{"compound": "Ca4MgSr", "space_group": "No. 123", "method": "DFT (PBEsol)", "heat of formation [eV atom⁻¹]": -0.02}
{"compound": "PdRh2Ti3", "space_group": "No. 123", "method": "DFT (PBEsol)", "heat of formation [eV atom⁻¹]": -0.68}
{"compound": "BaSrLa2Co4O10", "space_group": "I4/mmm", "method": "HSE06 hybrid DFT", "remark": "doubtful: it includes the strain energy of another functional's geometry", "heat of formation [eV atom⁻¹]": -2.26}
{"compound": "Sr2Ca6Ir", "space_group": "Fm-3m", "method": "HSE06 hybrid DFT", "remark": "doubtful: it includes the strain energy of another functional's geometry", "heat of formation [eV atom⁻¹]": -0.13}
{"compound": "palmierite-type Ba3Nb2O8", "space_group": "No. 166", "method": "MS2", "remark": "doubtful: it includes the strain energy of another functional's geometry", "heat of formation [eV atom⁻¹]": -2.96}
{"compound": "Pb4CdTe2S3", "space_group": "Immm", "method": "DFT (PBEsol)", "heat of formation [eV atom⁻¹]": -0.42}
{"compound": "Hf2Nb2CN3", "space_group": "P2/m", "method": "PET-OMat-S (machine-learned potential)", "heat of formation [eV atom⁻¹]": -1.21}
{"compound": "Mo3PbO8", "space_group": "Immm", "method": "HSE06 hybrid DFT", "remark": "doubtful: it includes the strain energy of another functional's geometry", "heat of formation [eV atom⁻¹]": -1.63}
{"compound": "Ba3P4Zn2", "space_group": "No. 12", "method": "r2SCAN+D3(BJ)-ATM", "heat of formation [eV atom⁻¹]": -1.03}
{"compound": "Mg2SSe3Te4Zn6", "space_group": "No. 42", "method": "DFT (PBEsol)", "heat of formation [eV atom⁻¹]": -0.64}
{"compound": "GaIn3Se4", "space_group": "No. 156", "method": "rev-vdW-DF2", "heat of formation [eV atom⁻¹]": -0.49}
{"compound": "AuCuLi8", "space_group": "No. 88", "method": "HSE06 hybrid DFT", "remark": "doubtful: it includes the strain energy of another functional's geometry", "heat of formation [eV atom⁻¹]": -0.14}
{"compound": "BiLaNi", "space_group": "No. 216", "method": "DFT (PBEsol)", "heat of formation [eV atom⁻¹]": -0.71}
{"compound": "Ge2Ni2Pd4Si", "space_group": "No. 38", "method": "DFT-LDA", "remark": "doubtful: it includes the strain energy of another functional's geometry", "heat of formation [eV atom⁻¹]": -0.58}
{"compound": "cubic double perovskite Ba2NbO6Y", "method": "DFT (PBEsol)", "heat of formation [eV atom⁻¹]": -3.20}
{"compound": "FeCo3Rh4As8", "space_group": "Cm", "method": "HSE06 hybrid DFT", "remark": "doubtful: it includes the strain energy of another functional's geometry", "heat of formation [eV atom⁻¹]": -0.31}
{"compound": "Hg2SiTe4", "space_group": "No. 121", "method": "PET-MAD-S 1.6 (machine-learned potential)", "heat of formation [eV atom⁻¹]": -0.16}
{"compound": "La2Pd3Zn6", "space_group": "No. 189", "method": "DFT (PBEsol)", "heat of formation [eV atom⁻¹]": -0.48}
{"compound": "Hg3SeTe4Zn2", "space_group": "No. 5", "method": "r2SCAN meta-GGA", "heat of formation [eV atom⁻¹]": -0.36}
{"compound": "GeS4Si3", "space_group": "No. 5", "method": "SevenNet-l3i5 (machine-learned potential)", "remark": "doubtful: it includes the strain energy of another functional's geometry", "heat of formation [eV atom⁻¹]": -0.37}
{"compound": "NiPd2", "space_group": "No. 139", "method": "HSE06 hybrid DFT", "remark": "doubtful: it includes the strain energy of another functional's geometry", "heat of formation [eV atom⁻¹]": -0.22}
{"compound": "AgBaMg", "space_group": "No. 139", "method": "PBEsol+D3(BJ)", "remark": "doubtful: it includes the strain energy of another functional's geometry", "heat of formation [eV atom⁻¹]": -0.12}
{"compound": "AlP2Pt10Ti", "space_group": "No. 139", "method": "r2SCAN meta-GGA", "heat of formation [eV atom⁻¹]": -0.69}
{"compound": "Al9CoNi5", "space_group": "No. 146", "method": "r2SCAN meta-GGA", "heat of formation [eV atom⁻¹]": -0.61}
{"compound": "Mg2Si", "space_group": "No. 225", "measured": "formation enthalpy -67 kJ/mol", "method": "DFT (PBEsol)", "heat of formation [eV atom⁻¹]": -0.15}
{"compound": "EuOBr", "space_group": "P4/nmm", "method": "MACE-MPA-0 (machine-learned potential)", "heat of formation [eV atom⁻¹]": -2.49}
{"compound": "CoInNiSb", "space_group": "No. 51", "method": "HSE06 hybrid DFT", "remark": "doubtful", "heat of formation [eV atom⁻¹]": -0.11}
{"compound": "P2SrZn2", "space_group": "No. 139", "method": "TM", "remark": "doubtful: it includes the strain energy of another functional's geometry", "heat of formation [eV atom⁻¹]": -0.63}
{"compound": "PtTa8", "space_group": "No. 69", "method": "r2SCAN+SOC", "heat of formation [eV atom⁻¹]": -0.17}
{"compound": "HfSe2Te4Zr2", "space_group": "No. 8", "method": "optPBE-vdW", "heat of formation [eV atom⁻¹]": -1.05}
{"compound": "Pb2SSe", "space_group": "No. 31", "method": "WC", "remark": "doubtful: it includes the strain energy of another functional's geometry", "heat of formation [eV atom⁻¹]": -0.54}
{"compound": "Nb6SeTe", "space_group": "No. 200", "method": "HSE06 hybrid DFT", "heat of formation [eV atom⁻¹]": -0.28}